Q: What does PBEsol give for Ta7Pt (I4/mmm) (-0.5% uniaxial strain along [100])?
A: The mean density of states in a window of roughly ±0.2 eV centred on EF is 0.677 states/eV per atom, the E_strain is 0.337 meV per atom and the uniaxial stress σ (positive in tension) is -1.178 GPa.

Q: What does SCAN give for SnTiBa2S6 (Fm-3m) (remark: doubtful: it includes the strain energy of another functional's geometry)?
A: The E_f is -1.5 eV/atom.

Task: estimate the PBEsol result for TaLiNaCsS4 (I-4).
Answer: lowest zone-centre optic mode frequency (negative when imaginary) 53.38 cm-1, mean high-frequency relative permittivity 4.212, long-wavelength refractive index n∞ averaged over polarisation directions 2.052 and birefringence (ne − no) 0.047

Q: What does r2SCAN give for Ir3Ge (I4/mcm)?
A: The mean density of states in a window of roughly ±0.4 eV centred on EF is 0.572 states/eV per atom.

As measured, LaSeF (P4/nmm) has a band gap of 2.2 eV.
Q: What does DD-r2SCANH give for LaSeF (P63mc)?
A: The theoretical direct gap Eg,dir is 4.515 eV.

Q: What does r2SCAN give for ZnO (sheared by +4.5% between the [0001] and [1-100] axes)?
A: The E_strain is 2.904 meV per atom and the tangential stress is 1.713 GPa.

Q: What does LAK give for Mg6IrAg2 (P-3m1)?
A: The E_f is -0.1 eV/atom.

Q: What does HSE06+D3 give for AsSeCl (P3m1) (+3% biaxial strain in the (0001) plane)?
A: The theoretical direct gap Eg,dir is 1.727 eV, the E_strain is 13.74 meV per atom and the ⟨σ∥⟩ (tension positive) is 2.950 GPa.